NaLi3Nb4O12 in Im-3m by DFT (PBEsol) -> volume 12.1 Å³ per atom
Rb₄CuAgP₂ (rubidium copper silver phosphide) in C2/m, C2/m site ordering, fraction of unlike pairs = 33% by DFT (PBEsol) -> volume 29.3 Å³ per atom
UCuSb (uranium copper antimonide) in P6₃/mmc by DFT (LDA) -> spin polarization near the Fermi level 23.66 %, largest atomic spin magnetic moment 1.705 μ_B
Mn₃Ge (manganese germanide) in P6₃/mmc by DFT (r2SCAN) -> net magnetization 2.61 μ_B/atom; vs lab value: Mn3Ge (D0_22, I4/mmm): saturation moment per atom 0.23 μB (298 K, composition Mn3.4Ge)
NiCu₂Sn₄ intermetallic in R3̄m, -3% equibiaxial strain in (0001) by DFT (r2SCAN) -> DOS within ~0.2 eV of E_F 0.374 states/eV per atom, strain energy per atom 18.36 meV per atom, mean in-plane stress σ_∥ (positive = tensile) -5.112 GPa
B₂PN in Amm2 by HSE12s -> calculated band gap E_g 0.86 eV
Ir₆CoNi intermetallic in C2/m, magnetic configuration: parallel by DFT (LDA) -> net magnetization 0.00 μ_B/atom
Ca₂TlGaN₂ (calcium thallium gallium nitride) in P4mm by SevenNet-0 (machine-learned potential) -> bulk elastic modulus 54 GPa
LaIrCoO₆ (lanthanum iridium cobalt oxide) in P312 by GAM -> DOS within ~0.2 eV of E_F 0.329 states/eV per atom, spin polarization near the Fermi level -54.57 %, largest atomic spin magnetic moment 1.139 μ_B
molybdenum mononitride (MoN) in P6₃/mmc, -1.5% equibiaxial strain in (112̄0) by TM -> DOS within ~0.2 eV of E_F 0.366 states/eV per atom
Al₂In₃PSb₄ in C2 by GW (G0W0@r2SCAN) -> calculated band gap E_g 1.25 eV
Ru₂AgSn₄ intermetallic in R3̄m by PET-MAD-S 1.6 (machine-learned potential) -> volume 21.3 Å³ per atom
CaCu2O3 in Pmmn, +1% biaxial strain in the (001) plane by DFT (r2SCAN) -> cell parameter a 4.114 angstrom, b 10.22 angstrom, lattice parameter c 3.508 angstrom, density 4.843 g/cm^3, mean nearest-neighbour distance 1.929 angstrom, distance from oxygen to the closest atom in its first coordination shell 1.855 angstrom; vs lab value: CaCu2O3 (orthorhombic buckled two-leg ladder, Pmmn): a = 9.949 Å (10 K, Pmmn setting, neutron powder diffraction, on the paper's own axes)
PtS₂O₈ in C2/m by TM (remark: doubtful) -> hole effective mass (harmonic mean over directions) 4.237 mₑ
TaW5Mo in Fmm2, -3% biaxial strain in the (001) plane by EAM (force field) -> strain energy per atom 50.86 meV per atom, mean in-plane stress σ_∥ (positive = tensile) -17.82 GPa
CoPtCu₅ intermetallic in R3m, -1.2% equibiaxial strain in (0001) by DFT (r2SCAN) -> ε_⊥ (normal to the (0001) plane) 0.809 %
CaFe2Si2 in I4/mmm, -3% uniaxial strain along [001] by DFT (LDA) -> net magnetization 0.00 μ_B/atom
AuSe2Br6 in P-1, at 3 GPa by r2SCAN+D3(BJ) -> volumetric change -13.30 %
La8Pt2Se2TeS3 in C2/m, -1.5% biaxial strain in the (100) plane by MVS -> calculated band gap E_g 0.00 eV
Hg₃BeSTe₃ in Pmm2 by hybrid DFT (HSE06) (remark: doubtful) -> calculated band gap E_g 0.39 eV
MnPdPtO₆ (manganese palladium platinum oxide) in P3̄1c by rev-vdW-DF2 -> net magnetization 0.33 μ_B/atom
Ti₆C (titanium carbide) in P3̄1m by HSE12s -> volume 15.6 Å³ per atom
PuRu3B2 in P6/mmm by PBEsol+SOC -> net magnetization 0.62 μ_B/atom
MoCo₇ intermetallic in P6̄m2 by hybrid DFT (HSE06) (remark: doubtful: the run may have ended in a false, metastable or unconverged electronic or spin state) -> DOS within ~0.2 eV of E_F 0.316 states/eV per atom, spin polarization near the Fermi level -7.79 %, largest atomic spin magnetic moment 2.140 μ_B